Computed values

crystal, symmetry, case, method, remark, result, measured
η-manganese(II) nitride, -, spins alternating (100) planes, GGA-PBEsol, -, net spin moment 0.00 μ_B/atom, -
Sc₂MnNi, "P4/mmm, #123", -, BEEF-vdW, -, cell volume per atom 16.6 Å³/atom, -
Hf₃SSeTe₄, "P3m1, #156", at 6 GPa, HSE06+D3(BJ), -, density of states within about 0.2 eV of the Fermi energy 0.155 states/eV per atom, -
TaPd₂Cu, "I4/mmm, #139", -, r²SCAN, -, density of states within about 0.2 eV of the Fermi energy 0.490 states/eV per atom; Fermi velocity averaged over the Fermi surface 2.735 10⁵ m/s; Hill shear modulus 75.66 GPa; VRH Young's modulus 203.5 GPa; elastic stiffness c11 262.2 GPa; elastic stiffness c12 210.8 GPa, -
Mo₂Sn₂S₇Se, "P3m1, #156", at 1 GPa, HSE, -, calculated bandgap energy 0.00 eV, -
BaZn₂P₂, "P3̄m1, #164", -, BEEF-vdW, -, calculated bandgap energy 0.65 eV, -
MoCo₇, "P6̄m2, #187", -, r²SCAN, doubtful, elastic stiffness c13 136.5 GPa; elastic stiffness c33 246.8 GPa; elastic stiffness c44 91.52 GPa; largest atomic spin magnetic moment 2.022 μB; polycrystalline Poisson's ratio ν (Hill average) 0.321; polycrystalline P-wave velocity 5.794 km s⁻¹, -
CaPdAl₆, "P4/mmm, #123", -, GGA-PBEsol, -, reflectivity at 589 nm 61.93 %; real refractive index (589 nm) 3.799; Im(ñ) at 589 nm 4.109; real refractive index (193 nm) 0.751; Im(ñ) at 193 nm 1.894, -
NaCdAsO4, I-4, -, GGA-PBEsol, -, cell volume per atom 16.6 Å³/atom, "NaCdAsO4 (Pnma): volume = 13.66 Å³/atom (293 K, diffraction)"
Ti2WAl2, C2/m, +1.2% biaxial strain in the (001) plane, r²SCAN, -, a-axis length 13.06 Å; length of lattice vector b 4.528 Å; c-axis lattice parameter 2.798 Å; ρ 6.839 g cm⁻³; average nearest-neighbor distance ⟨dNN⟩ 2.664 Å; minimum distance from Ti to its nearest neighbors 2.713 Å, -
gamma′-tetracobalt nitride, -, -2% uniaxial strain along [001], GGA-PBEsol, -, energy relative to the unstrained structure 4.996 meV/atom; applied uniaxial stress (σ > 0 for tension) -8.369 GPa, -
PdHgIn4, R-3m, -, r²SCAN, -, density of states within about 0.4 eV of the Fermi energy 0.341 states/eV per atom; energy difference ΔE with respect to the P4/mmm ordered configuration 0.169 meV/atom, -
beta-vanadium pentoxide, -, "+3% uniaxial strain along [010], other dimensions held", rev-vdW-DF2, -, hole conductivity effective mass (directional harmonic mean) 2.497 m₀; energy relative to the unstrained structure 7.510 meV/atom; applied uniaxial stress (σ > 0 for tension) 7.308 GPa, -
AsSbSeTe2, C2, at 1 GPa, GGA-PBEsol, -, cell volume per atom 27.2 Å³/atom, -
PtPd15, P-6m2, -, GGA-PBEsol, -, cell volume per atom 14.6 Å³/atom, -
Sn2PtS3Se3, P3m1, +0.8% biaxial strain in the (0001) plane, rev-vdW-DF2, -, cell volume per atom 22.9 Å³/atom, -
FeSnPb, "Ima2, #46", spins ferromagnetic, rMS-RPBEl, -, net spin moment 0.88 μ_B/atom, -
Ni₂Fe₂Co₃, "R3m, #160", -, SevenNet-0 (machine-learned potential), without LO-TO splitting, top zone-centre optical mode 330 cm^-1, -
Hf₄NiGa, "P4/mcc, #124", -, HISS+SOC, -, calculated bandgap energy 0.00 eV, -
InGa₄P₂As₃, "Imm2, #44", -, r²SCAN, -, cell volume per atom 22.8 Å³/atom, -
Sb2Te2Se, Immm, -, MACE-MPA-0 (machine-learned potential), without LO-TO splitting, top zone-centre optical mode 147 cm^-1, "Sb2Te2Se (rhombohedral tetradymite-type, R-3m): highest zone-centre phonon = 168 cm⁻¹ (300 K, polarised micro-Raman)"
Ba₃Sc₄O₉, "R3̄, #148", -3% biaxial strain in the (0001) plane, rigid-ion Morse (force field), -, cell volume per atom 13.9 Å³/atom, -
BaCeCo₂O₆, "P4/mmm, #123", -, SevenNet-l3i5 (machine-learned potential), -, Hill shear modulus 47.78 GPa; VRH Young's modulus 113.9 GPa; elastic stiffness c11 118.7 GPa; elastic stiffness c12 40.08 GPa; elastic stiffness c13 24.04 GPa; elastic stiffness c33 140.5 GPa, -
CaCoGe, "C2/m, #12", at 6 GPa, HSE, -, cell volume per atom 18.0 Å³/atom, -
BaNi₂Ga₅, "Immm, #71", -, r²SCAN, -, bulk modulus B 70 GPa, -
Mg₂AgGaSeO₃, "Cm, #8", -, HSE, -, electron effective mass 0.23 m₀, -
Ca2NbO4, I4/mmm, -, GGA-PBEsol, -, minimum optical phonon frequency ω_min at the Γ point (imaginary modes negative) -56.90 cm^-1, -
Ba₂HfZrF₁₂, "C222, #21", -, HSE, -, a-axis length 7.628 Å; length of lattice vector b 11.37 Å; c-axis lattice parameter 5.536 Å; ρ 5.343 g cm⁻³; average nearest-neighbor distance ⟨dNN⟩ 2.145 Å; minimum distance from Zr to its nearest neighbors 2.031 Å, -
Ti₅Cu₄Al, "P4/mmm, #123", on the lattice of Ti5Ru4Al, GGA-PBEsol, -, density of states within about 0.2 eV of the Fermi energy 0.984 states/eV per atom; spin polarisation in the vicinity of the Fermi level -7.37 %; Hill shear modulus 36.35 GPa; VRH Young's modulus 100.2 GPa; elastic stiffness c11 156.5 GPa; elastic stiffness c12 122.2 GPa, -
C₈H₄P₂, "P2₁/c, #14", -, DFT-LDA, doubtful: it includes the strain energy of another functional's geometry, heat of formation 0.38 eV/atom, -
SrCoCuZn, R3m, on the lattice of SrPdCuZn, GGA-PBEsol, -, net spin moment 0.15 μ_B/atom, -
RaCaScPO6, F-43m, on the lattice of RaCaScSbO6, MVS, -, calculated lowest direct band-gap energy E_dir 3.317 eV, -